Simulation summary

We ran LDA on SnW3S7Se in No. 156 and found that its volume per atom is 18.4 Å³ per atom.
When SnTl2Te in No. 122 is calculated with PBEsol, the volume per atom is 38.3 Å³ per atom.
We ran Stillinger-Weber (force field) on Zn2Cd3Se2Te3 in No. 160 and found that its volume per atom is 29.1 Å³ per atom.
We ran PBEsol on PdFe7 in No. 166 and found that its volume per atom is 11.7 Å³ per atom.
We ran r²SCAN+SOC on Zn2Cu2MgSr in No. 164 and found that its volume per atom is 19.4 Å³ per atom.
When Ni3Ta in No. 223 is calculated with r2SCAN, the volume per atom is 12.3 Å³ per atom. Measurements on Ni3Ta (Pmmn) find a volume of 12.34 Å³/atom (diffraction).
When Sn2AgCuSc2S6 in No. 8 (+1% uniaxial strain along [100]) is calculated with PBEsol, the volume per atom is 20.5 Å³ per atom.
We ran HSE06 on ZnCuNiMg in No. 216 and found that its volume per atom is 13.4 Å³ per atom.
When CoKO2 in No. 129 (+1% biaxial strain in the (001) plane) is calculated with r²SCAN+rVV10 (remark: not the ground state), the volume per atom is 14.3 Å³ per atom. Measurements on unstrained CoKO2 (P4/nmm) find a volume of 14.36 Å³/atom (diffraction).
We ran PBEsol on TaZrB4 in No. 191 (1 + 1 superlattice) and found that its volume per atom is 9.5 Å³ per atom.
We ran PBEsol on AlAgPdHf in No. 216 and found that its volume per atom is 16.6 Å³ per atom.
When InSn3O in No. 221 (+2% biaxial strain in the (001) plane) is calculated with LDA, the volume per atom is 22.5 Å³ per atom.
When Pt3PdS4 in No. 69 is calculated with PBEsol, the volume per atom is 18.3 Å³ per atom.
We ran r2SCAN on RhSbS in P213 and found that its volume per atom is 18.6 Å³ per atom.
When PbGe7 in No. 121 is calculated with r2SCAN, the volume per atom is 24.8 Å³ per atom.
When SnPdLa in No. 187 is calculated with optB88-vdW, the volume per atom is 25.2 Å³ per atom.